DFT results

According to HSE12s, Pb_Ni in ilmenite nickel titanium oxide (substituted fraction x = 1/8) (remark: not the ground state) has a computed widest gap near the Fermi level of 3.211 eV, a computed gap between filled and empty levels of 3.211 eV, a net spin moment of the cell of 14 μB and a largest spin moment on one atom of 1.807 μB. At the HSE06 level, a neutral Se-on-Ge antisite (next to 1 S) in Ge6SSeTe4 (Pm) (24-atom cell) shows a computed widest gap near the Fermi level of 0.394 eV and a computed gap between filled and empty levels of 0.394 eV. According to HSE06, neutral Si_Ge in GeSi7 (Pmn2_1, no. 31) (calculated in a cell of 32 atoms) has a computed widest gap near the Fermi level of 1.144 eV and a computed gap between filled and empty levels of 1.144 eV. According to OFR2, B3P2Sb (Imm2, no. 44) has a computed widest gap near the Fermi level of 0.615 eV and a computed gap between filled and empty levels of 0.615 eV. Experiment gives undoped CuCNS (beta, hexagonal (rhombohedral), R3m) a band gap of 3.6 eV (powder, UV-visible absorption). According to HSE12s, V substituting for Cu in 3R β-CuCNS (R3m) (25% V) (remark: doubtful: the run may have ended in a false, metastable or unconverged electronic or spin state) has a computed widest gap near the Fermi level of 0.815 eV and a computed gap between filled and empty levels of 0.815 eV. Measurements on undoped AgAlS2 (chalcopyrite, I-42d) find a band gap of 3.13 eV. According to PBEsol, Ca_Ag in AgAlS2 (silver aluminum disulfide) (P3m1, no. 156) (25% Ca doping) has a computed widest gap near the Fermi level of 1.738 eV and a computed gap between filled and empty levels of 0.000 eV. At the B3PW91 level, a neutral In vacancy (site 4 of 4) in In2GaP2As (Cm) (36-atom cell) (remark: doubtful) shows a computed widest gap near the Fermi level of 0.379 eV, a computed gap between filled and empty levels of 0.000 eV and a net spin moment of the cell of 1 μB. At the HSE06 level, Ga4Al3As7 (R3, no. 146) shows a computed widest gap near the Fermi level of 2.003 eV and a computed gap between filled and empty levels of 2.003 eV. At the HSE06 level, Ge_Ga (next to 2 N) in Ga3NAs2 (C222_1, no. 20) (substituted fraction x = 1/12) shows a computed widest gap near the Fermi level of 0.625 eV and a computed gap between filled and empty levels of 0.000 eV. At the HSE06 level, Sn_Ga in GaAl3P2As2 (Cmm2, no. 35) (substituted fraction x = 1/4) shows a computed widest gap near the Fermi level of 1.796 eV and a computed gap between filled and empty levels of 0.000 eV. At the PBE0-1/3 level, TlSe-type InGaTe2 shows a computed widest gap near the Fermi level of 1.100 eV and a computed gap between filled and empty levels of 1.100 eV. At the HSE06 level, CrSeI (P21/m) shows a computed widest gap near the Fermi level of 1.434 eV, a computed gap between filled and empty levels of 1.434 eV and a largest spin moment on one atom of 3.197 μB.